Simulation summary

We ran MS2 on monoclinic ordered Zr0.5Ti0.5H (Pm, monoclinic) (remark: doubtful: it includes the strain energy of another functional's geometry) and found that its energy of formation is -0.44 eV/atom. In the lab, GaP0.4As0.6 (alloy, F-43m) shows a band gap of 1.91 eV (300 K). When monoclinic ordered GaP0.4As0.6 (Cm, monoclinic) is calculated with PBE0@PBE, the computed smallest direct gap is 2.442 eV. We ran PBE+D3(BJ) on orthorhombic ordered W0.25Mo0.75S2 (Pmm2, orthorhombic) (-1% (010) biaxial strain) and found that its volume is 17.0 Å³/atom. We ran DFT-PBEsol on Cd7S5Se2 (R3m) (-1% uniaxial strain along [1-100]) and found that its mean transverse strain is 0.363 %. When Al2NP (P3m1) (-1.5% biaxial strain in the (0001) plane) is calculated with optB88-vdW, the computed band gap is 0.00 eV. Experiment gives Hf3SnO8 (alloy, Pbcn) a static permittivity of 13 (dielectric measurement). When Hf3SnO8 (Immm) is calculated with DFT-PBEsol, the static permittivity is 23.8. When tetragonal scandium iridium silicide (ScIrSi3) (I4mm, tetragonal) (uniaxial strain ε = +3% along [110]) is calculated with DFT-PBEsol, the computed band gap is 0.00 eV. We ran r²SCAN+D3(BJ) on orthorhombic GeNa2O3 (Cmc21, orthorhombic) (+2.25% (001) biaxial strain) and found that its mean electron mass is 0.43 m_e. We ran DFT-r2SCAN on tetragonal barium strontium titanium oxide (BaSr2Ti3O9) (P4/mmm, tetragonal) (-0.8% (001) biaxial strain) and found that its strain normal to the (001) plane is 0.533 %. In experiments on unstrained O2Zr (tetragonal, P42/nmc), the band gap is 5.8 eV. When tetragonal O2Zr (+1.12% shear deformation between [110] and [001]) is calculated with GW (G0W0 from LDA), the computed band gap is 5.76 eV. We ran DFT (LDA) on trigonal iron cobalt nickel germanide (Fe3Co4Ni2Ge3) (P-3m1, trigonal) (using the Fe3Co4Ni2Si3 cell parameters) and found that its net moment is 1.05 μB/atom. When rhombohedral FeMnO6P2 (R3, rhombohedral) is calculated with SevenNet-l3i5 (machine-learned potential), the volume is 17.4 Å³/atom. We ran DFT-PBE on a two-dimensional crystal of vanadium niobium sulfide (VNbS4) (+1% uniaxial strain along the shortest lattice vector) and found that its transverse strain in the plane is -0.343 %. We ran DFT-r2SCAN on hexagonal tantalum niobium carbide (TaNb5C6) (P-6, hexagonal) and found that its volume is 12.2 Å³/atom. When GeZrO4 (P-4m2) is calculated with GW (G0W0 from PBE), the computed band gap is 2.05 eV. When AlInO3 (R3c) is calculated with SCAN, the mean electron mass is 0.31 m_e. We ran PBE+rVV10L on Sn2CO6 (C2) and found that its computed band gap is 1.41 eV. When D022 Pd3V (I4/mmm, tetragonal) is calculated with DFT (LDA) (remark: not the ground state), the net moment is 0.06 μB/atom. When a two-dimensional crystal of zinc tin iodide (ZnSnI4) is calculated with DFT-PBE, the energy of formation is -0.62 eV/atom. We ran DFT-PBE on orthorhombic scandium hafnium niobium oxide (ScHf2NbO8) (Cmm2, orthorhombic) (remark: doubtful: it includes the strain energy of another functional's geometry) and found that its energy of formation is -3.30 eV/atom. Measurements on unstrained GaP (cubic, F-43m) find a bulk modulus of 89 GPa. We ran GFN1-xTB (tight binding) on hexagonal gallium phosphide (GaP) (P63mc, hexagonal) (using the InP cell parameters) and found that its bulk modulus is 29 GPa. When monoclinic ordered Sn0.5Si0.5O2 (P2, monoclinic) (-1% (001) biaxial strain) is calculated with PET-MAD-S 1.6+D3(BJ) (machine-learned potential), the volume is 14.3 Å³/atom. When Sr4NiV2O10 (I4/mmm) is calculated with PBE+U, the energy of formation is -2.70 eV/atom. When PtSiCSn (P3m1) is calculated with DFT-r2SCAN, the energy of formation is 0.09 eV/atom.